formula, symmetry, case, method, remark, result, measured
stannic oxide (SnO2), "P4_2/nmc, #137", -, GW (G₀W₀@LDA), -, computed lowest direct bandgap 2.277 eV, SnO2 (P42/mnm): band gap = 3.6 eV (n-type)
gallium monosulfide (GaS), "P6_3mc, #186", +1.12% shear strain between [1-100] and [11-20], HSE06@PBE, -, computed band gap 2.19 eV, unstrained GaS (P63/mmc): band gap = 2.55 eV (derivative of transmittance and reflectance spectra)
α-caesium lead iodide, "Pm-3m, #221", -, PBE+D3, -, CBM effective mass 0.14 m₀, -
CaMgZnN2, "P2/c, #13", on the lattice of SrMgZnN2, DFT-PBE, -, computed band gap 0.84 eV, "unstrained CaMgZnN2 (alloy, P-3m1): band gap = 2.45 eV (300 K, band-to-band photoluminescence peak)"
TiSiS4, P-4m2, -, DFT (LDA), without LO-TO splitting, highest optical phonon frequency at Γ 625 1/cm, -
RuCoPtSi6, P-3m1, P-3m1 order with 33% unlike pairs, PET-OMat-S (machine-learned potential), -, bulk modulus B0 157 GPa, -
TaNbW4, F-43m, -, SevenNet-0 (machine-learned potential), -, volume per atom 17.5 Å³/atom, -
Pt3NiAl4, "R3, #146", -0.5% biaxial strain in the (0001) plane, DFT-r2SCAN, -, D(E) averaged from about 0.2 eV below to about 0.2 eV above EF 0.177 states/eV per atom; strain-induced change in total energy 0.717 meV per atom; ⟨σ∥⟩ (tension positive) -1.699 GPa, -
Li2CuTeS3I, "Cm, #8", -1% biaxial strain in the (010) plane, PET-OMat-S (machine-learned potential), -, volume per atom 23.7 Å³/atom, -
TlInP2, P4/mmm, -, DFT-PBEsol, -, volume per atom 22.7 Å³/atom, -
CoNiO2, R-3m, -, DFT-PBE, -, volume per atom 9.3 Å³/atom, -
magnesium metatitanate (MgTiO3), "R3m, #160", -, MACE-MPA-0 (machine-learned potential), -, formation enthalpy -2.79 eV per atom, "MgTiO3 (R-3): formation enthalpy = -1570 kJ/mol (298 K, Kubaschewski's thermochemical tables)"
Ni2CoPd, "P-6m2, #187", -, SevenNet-0 (machine-learned potential), -, formation enthalpy 0.07 eV per atom, -
CaPd2Ge2, "I4/mmm, #139", -1.5% biaxial strain in the (001) plane, DFT-PBE, -, D(E) averaged from about 0.2 eV below to about 0.2 eV above EF 0.536 states/eV per atom; ⟨σ∥⟩ (tension positive) -1.149 GPa, -
ZrSSe, "P3m1, #156", -, PET-OMAD-S+D3(BJ) (machine-learned potential), -, bulk modulus B0 47 GPa, -
Ti3AlC2, P63/mmc, +1% biaxial strain in the (0001) plane, DFT-PBEsol, -, cell parameter a 3.082 Å; c 18.42 Å; ρ_calc 4.266 g cm⁻³; average nearest-neighbor distance ⟨dNN⟩ 2.226 Å; shortest C nearest-neighbour distance 2.070 Å; longest center-to-vertex distance in the C coordination polyhedron 2.190 Å, "unstrained Ti3AlC2 (312 MAX phase, P63/mmc): density = 4.2 g/cm³; unstrained Ti3AlC2 (P63/mmc): a = 3.075, c = 18.578 Å"